DFT results

Q: What does DFT-PBE give for O5 S1 Sn1 (No. 62) (remark: doubtful)?
A: The directionally averaged hole effective mass (harmonic mean) is 1.295 m_e.

In experiments on Pt3Fe (Pm-3m), the ordered moment is 3.3 μB (for Fe).
Q: What does DFT-PBE give for L12 Pt3Fe (Pm-3m) (remark: not the ground state)?
A: The N(E) within ~0.2 eV of E_F is 1.085 states/eV per atom, the average Fermi velocity is 3.278 10⁵ m/s, the degree of spin polarisation around E_F is -35.97 % and the highest spin magnetic moment among all atomic sites is 3.229 μB.

Q: What does DFT (r2SCAN) give for Cd3 Mn1 Se4 (No. 25)?
A: The volumetric mass density is 5.275 g/cm³, the average nearest-neighbor distance is 2.596 Å, the a is 4.287 Å, the cell length b is 8.587 Å, the c-axis lattice parameter is 6.055 Å and the Se-site bond length averaged over the 4 nearest neighbours is 2.627 Å.

Task: estimate the DFT (r2SCAN) result for Ge1 Si1 Sn2 (No. 12).
Answer: mean atomic volume 27.9 Å³ per atom

Q: What does PET-OMAD-S (machine-learned potential) give for a 2D sheet of S1 Se3 Ti2?
A: The formation energy from the elements is -1.18 eV atom⁻¹.

Task: estimate the DFT-PBE result for a 2D sheet of InTe (indium monotelluride).
Answer: E_vac − E_VBM 5.41 eV

When MgGeN2 (Pna21) is measured, the band gap is 4.28 eV (film, optical transmittance).
Q: What does PBE+D3+SOC give for MgGeN2 (magnesium germanium nitride) (No. 166) (+1.6% uniaxial deformation along [0001])?
A: The calculated band gap is 2.06 eV.

Task: estimate the DFT (LDA) result for Cr1 Ge2 S3 (No. 71).
Answer: magnetic moment per atom 0.67 μ_B/atom

Task: estimate the DFT-PBEsol result for Bi1 Li2 Nb1 O6 (No. 148).
Answer: mean atomic volume 11.4 Å³ per atom

Task: estimate the DFT-PBE result for SrCaMn2O5 (Pmmm).
Answer: magnetic moment per atom 0.76 μ_B/atom

Q: What does PBE+D3(BJ) give for Mo3 S7 Ta1 Te1 (No. 8)?
A: The calculated band gap is 0.00 eV.

In experiments on Co (Fm-3m), the saturation moment per atom is 1.7 μB (close-packed cubic).
Task: estimate the DFT (r2SCAN) result for Co (cobalt) (No. 225).
Answer: magnetic moment per atom 1.83 μ_B/atom

Q: What does PET-OMAD-S (machine-learned potential) give for ZrMoN2 (P-3m1)?
A: The mean atomic volume is 10.8 Å³ per atom.

Task: estimate the DFT-PBEsol result for Ga2PAs (P3m1).
Answer: c33 159.4 GPa, c44 42.51 GPa, Poisson's ratio (Voigt–Reuss–Hill average) 0.242, Vickers hardness predicted by an empirical model 7.254 GPa, longitudinal acoustic velocity (polycrystalline average) 5.435 km/s and v_t (polycrystal) 3.173 km/s

Task: estimate the DFT-PBE result for Al2 C1 S1 (No. 160) ((0001)-plane biaxial strain: -1%).
Answer: mean atomic volume 15.5 Å³ per atom

Q: What does HSE06@PBE give for a 2D sheet of S1 Se1 Sn1 (under an in-plane biaxial strain of +2%)?
A: The E_vac − E_VBM is 6.76 eV.

Task: estimate the r²SCAN+rVV10 result for CdPbSbCl (P3m1).
Answer: calculated band gap 0.00 eV

Measurements on SiC (cubic, F-43m) find a smallest direct gap of 6.0 eV (300 K).
Task: estimate the PBE+D3(BJ) result for SiC (silicon carbide) (No. 194).
Answer: calculated minimum direct band gap 1.582 eV

Measurements on unstrained Al2 Sn2 Sr3 (Immm) find a volume of 31.21 Å³/atom (diffraction).
Task: estimate the MACE-MPA-0 (machine-learned potential) result for Al2 Sn2 Sr3 (No. 71) ((001)-plane biaxial strain: +1.5%).
Answer: mean atomic volume 32.3 Å³ per atom

Q: What does DFT-PBE give for Mo3 N8 W5 (No. 12)?
A: The distance from nitrogen to the closest atom in its first coordination shell is 2.176 Å and the longest N–X distance (X = first-shell neighbor) is 2.208 Å.

Q: What does DFT-PBEsol give for Ge1 Sn1 (No. 12) ((001)-plane biaxial strain: +1.5%)?
A: The a is 6.271 Å, the cell length b is 5.627 Å, the c-axis lattice parameter is 5.936 Å, the volumetric mass density is 6.906 g/cm³, the average nearest-neighbor distance is 2.758 Å and the distance from tin to the closest atom in its first coordination shell is 2.879 Å.

Q: What does WC give for HfTi3Si4 (Pmmm)?
A: The N(E) within ~0.2 eV of E_F is 0.548 states/eV per atom.

Q: What does DFT-PBEsol give for N3 Ti2 Zr1 (No. 139)?
A: The N(E) within ~0.2 eV of E_F is 0.381 states/eV per atom.

Task: estimate the PET-OMat-S (machine-learned potential) result for C1 Cr1 N2 Nb2 (No. 71) ((001)-plane biaxial strain: +3.6%).
Answer: mean atomic volume 11.0 Å³ per atom

Task: estimate the DFT-PBE result for Li13Ge5 (P-3m1) (remark: doubtful: it includes the strain energy of another functional's geometry).
Answer: formation energy from the elements -0.38 eV atom⁻¹

Experimentally, unstrained LiBiO3 (Pccn) has an optical gap of 1.63 eV (diffuse reflectance).
Q: What does PBE0@PBE give for LiBiO3 (lithium bismuthate) (No. 167) (cell parameters taken from LiNbO3)?
A: The calculated minimum direct band gap is 3.240 eV.

Task: estimate the MACE-MPA-0 (machine-learned potential) result for Ag10 Cu2 Sb1 Sn3 (No. 6).
Answer: formation energy from the elements 0.02 eV atom⁻¹

In the lab, ZnF2 (P42/mnm) shows a volume of 11.56 Å³/atom (293 K, diffraction).
Task: estimate the SevenNet-0 (machine-learned potential) result for ZnF2 (zinc fluoride) (No. 225).
Answer: mean atomic volume 10.8 Å³ per atom

As measured, Cu (fcc, Fm-3m) has a shear modulus of 46 GPa and a Young's modulus of 120 GPa.
Task: estimate the DFT-PBEsol result for hcp copper.
Answer: N(E) within ~0.2 eV of E_F 0.324 states/eV per atom, average Fermi velocity 9.930 10⁵ m/s, modulus of rigidity (Hill average) 58.51 GPa, Hill Young's modulus E_H 157.2 GPa, c11 251.6 GPa and c12 145.4 GPa

Q: What does PBEsol+D3 give for Al3 As2 P1 (No. 156)?
A: The conduction-band effective mass is 0.35 m_e.

Q: What does DFT-PBE give for HfGeN2 (C2/m) (remark: doubtful)?
A: The directionally averaged hole effective mass (harmonic mean) is 0.275 m_e.

Task: estimate the Stillinger-Weber (force field) result for Cd2SSe (P3m1) (+1.5% uniaxial strain along [0001]).
Answer: lowest Γ-point phonon frequency excluding acoustic modes (imaginary reported as negative) 84.12 cm^-1